Computed values

- BaSr₂CaTe₄ [Cmmm, No. 65]: BLYP V/N 40.2 A^3/atom
- Mg4STe3 [Cm]: HSE06 V/N 30.6 A^3/atom
- B20 RuSi, -3% uniaxial strain parallel to [001]: PBEsol V/N 12.8 A^3/atom
- BaY2O4 [Fd-3m]: WC V/N 17.4 A^3/atom
- bct Si [I4/mmm, No. 139], -0.75% uniaxial strain parallel to [001]: LDA V/N 20.8 A^3/atom; vs observed: unstrained Si (Fd-3m): volume 20.02 Å³/atom (298 K, diffraction)
- HfZn₃ [Pm3̄m, No. 221]: PBEsol V/N 15.7 A^3/atom
- MgZrPdAg [F4̄3m, No. 216]: HSE06 V/N 18.2 A^3/atom
- AlYGaSn [Pmmm, No. 47]: LDA V/N 20.4 A^3/atom
- Ti2N2O [Fmmm]: PBEsol (remark: doubtful: it relaxed to a cell whose proportions differ from the given one's by over 8%) V/N 13.9 A^3/atom
- Bi3InS6 [R3m], +3% biaxial strain in the (0001) plane: rVV10 V/N 26.5 A^3/atom
- Cu₂HgSnSe₂Te₂ [C2, No. 5]: HSE06 V/N 27.6 A^3/atom
- GaAl₃N₃P [Cm, No. 8], -3% isotropic strain within the (010) plane: PET-MAD-S 1.6 (machine-learned potential) V/N 12.4 A^3/atom
- MoNi₂Zn [P4/mmm, No. 123]: rMS-RPBEl V/N 12.3 A^3/atom
- SrCaBi2O6 [R3]: r2SCAN+D3(BJ)-ATM V/N 15.1 A^3/atom
- HfZrTiN3 [P3m1]: r2SCAN V/N 11.1 A^3/atom
- Ta2Ti3Ir [R-3m]: HISS V/N 16.5 A^3/atom
- NaScO₂ [I4₁/amd, No. 141]: r2SCAN V/N 11.3 A^3/atom; vs observed: NaScO2 (R-3m): volume 11.77 Å³/atom (diffraction)
- Mg₂Sc₂Au₄B [I4/mmm, No. 139]: r2SCAN+SOC V/N 17.6 A^3/atom
- KNaZnTe₂ [I4̄m2, No. 119]: MS2 V/N 31.1 A^3/atom
- Cu₂CdGeS₂Te₂ [Fmm2, No. 42]: LDA V/N 22.6 A^3/atom
- MoCr₇ [I4/mmm, No. 139], +1% isotropic strain within the (001) plane: HSE06 V/N 11.9 A^3/atom
- MgCdHf₂O₆ [Amm2, No. 38]: BEEF-vdW V/N 12.0 A^3/atom
- TiCrRu₄Ir₂ [Cmmm, No. 65]: r2SCAN V/N 13.7 A^3/atom
- HfSiO₄ [P4/nbm, No. 125]: r2SCAN V/N 9.6 A^3/atom; vs observed: HfSiO4 (I41/amd): volume 10.73 Å³/atom (diffraction)